DFT results

Ti3Cu3Ga2B (Amm2)
functional: r²SCAN
calculated VBM–CBM gap: 0.0 eV

MgZnSi2O6 (R3), -3.6% uniaxial strain along [11-20]
functional: rigid-ion Morse (force field)
volume per atom: 9 Å^3/atom

zircon-type ZrSiO4, +1.5% strain along [001], no Poisson relaxation
functional: PET-OMat-S (machine-learned potential)
energy difference ΔE with respect to the unstrained lattice: 3.325 meV per atom
stress along the uniaxial loading direction (positive for tension): 6.214 GPa

Pb2ZrSnO6 (Pmm2), constrained to the Pb2TiSnO6 lattice
functional: r²SCAN
harmonic mean of the directional hole effective masses: 0.565 m₀

rock-salt ZrN
functional: BLYP
E_form: -1.7 eV atom⁻¹
observed: formation enthalpy = -87 kcal/mol (298 K)

LaRhSn3 (I4mm)
functional: r²SCAN
mean density of states in a window of roughly ±0.2 eV centred on E_F: 0.340 states/eV per atom

Au2PdAg (F-43m)
functional: PET-OMat-S (machine-learned potential)
lowest zone-center optical phonon frequency (negative if imaginary): 95.72 cm⁻¹

Pb2GaTaN4 (P4mm), P = 6 GPa
functional: HSE06@PBE
calculated minimum direct band gap: 1.291 eV

Lu2TaNbO8 (P2), under biaxial strain of +1.2% in the (010) plane
functional: GGA-PBE
harmonic mean of the directional hole effective masses: 1.839 m₀
average in-plane normal stress (+ tensile, − compressive): 3.517 GPa

BaPbTi2O6 (Pm), -1.5% biaxial strain in the (001) plane
functional: GGA-PBEsol
a-axis length: 3.883 Å
b-axis length: 5.543 Å
lattice parameter c: 5.729 Å
calculated density: 7.221 g/cm^3
mean NN distance: 2.028 Å
d_min(Pb–first shell): 2.487 Å

CrNiAs (P-62m)
functional: revPBE
magnetic moment: 1.0 μB per atom
observed: saturation moment per atom = 0.3713 μB (powder, 4.2 K, SQUID magnetometry)

Pd6GeSi2 (P-6), under biaxial strain of -3% in the (0001) plane
functional: MACE-MPA-0 (machine-learned potential)
volume per atom: 15 Å^3/atom